Task: estimate the MACE-MPA-0 (machine-learned potential) result for Li3Sc3Ag3AlGa2 [Imm2].
Answer: ΔEf -0.33 eV per atom

Task: estimate the r²SCAN result for Zn2Al [I4/mmm] (remark: without LO-TO splitting).
Answer: ω_max(Γ) 335 cm⁻¹

Task: estimate the HSE06 result for GeSi5N8 [F-43m] (-0.8% uniaxial strain along [111]).
Answer: calculated smallest valence-to-conduction band gap at the same k-point 4.811 eV, E_strained − E_unstrained 1.272 meV per atom and axial stress under uniaxial loading (tensile positive) -6.061 GPa

Task: estimate the r²SCAN result for Ga3Al4As7 [R3m].
Answer: a-axis lattice constant 4.013 angstrom, c-axis lattice parameter 68.76 angstrom, volumetric mass density 4.372 g/cm^3 and average nearest-neighbour interatomic distance 2.455 angstrom

Q: What does r²SCAN give for CuAlSeS [Cm]?
A: The atomic volume is 20.1 Å^3/atom.

Q: What does r2SCAN+D3(BJ) give for Ga3AlN2As2 [Fmm2]?
A: The atomic volume is 16.0 Å^3/atom.

Task: estimate the PET-OMat-S (machine-learned potential) result for NiCu2Sn4 [C2/m] (+2% uniaxial strain along [001]).
Answer: atomic volume 19.5 Å^3/atom

Task: estimate the PBEsol result for LiTaO3 (lithium tantalate) [Cmmm].
Answer: ΔEf -2.58 eV per atom
In experiments on LiTaO3 (rhombohedral, R3c), the formation enthalpy is -1416 kJ/mol (powder, 298 K, oxide melt solution calorimetry with thermochemical cycle).

Task: estimate the rVV10 result for V2S3Te [P3m1] (remark: without LO-TO splitting).
Answer: ω_max(Γ) 353 cm⁻¹

Q: What does PBEsol give for GaAlP2 [P3m1]?
A: The volumetric mass density is 3.245 g/cm^3, the average nearest-neighbour interatomic distance is 2.360 angstrom, the a-axis lattice constant is 3.847 angstrom, the c-axis lattice parameter is 6.333 angstrom and the mean bond length between the P site and its 4 nearest neighbours is 2.362 angstrom.

Task: estimate the LDA result for CsZnInBr5Cl [P1] (remark: doubtful).
Answer: hole effective mass mh* harmonically averaged over directions 1.984 m_e

Task: estimate the r²SCAN result for Y3Co2Ga [P4/mmm].
Answer: lowest zone-center optical phonon frequency (negative if imaginary) 76.64 cm⁻¹

Task: estimate the HSE06 result for La2YSn [P4/mmm].
Answer: elastic constant C13 34.39 GPa, elastic constant C33 76.70 GPa, elastic constant C44 39.08 GPa, νH 0.242, longitudinal wave velocity of the polycrystalline aggregate 3.585 km/s and transverse wave speed cT in a polycrystalline solid 2.092 km/s

Q: What does r2SCAN+D3(BJ)-ATM give for NaAlPoTe [Ima2]?
A: The mean high-frequency relative permittivity is 7.408 and the long-wavelength index of refraction (isotropic average) is 2.722.

Task: estimate the PBEsol result for AuPd2Sn [P3m1].
Answer: ΔEf -0.02 eV per atom

Q: What does r2SCAN+D3(BJ) give for GeS2 (germanium(IV) sulfide) [Ibam] (on the lattice of SiS2)?
A: The average nearest-neighbour interatomic distance is 2.207 angstrom and the mean bond length between the Ge site and its 4 nearest neighbours is 2.207 angstrom.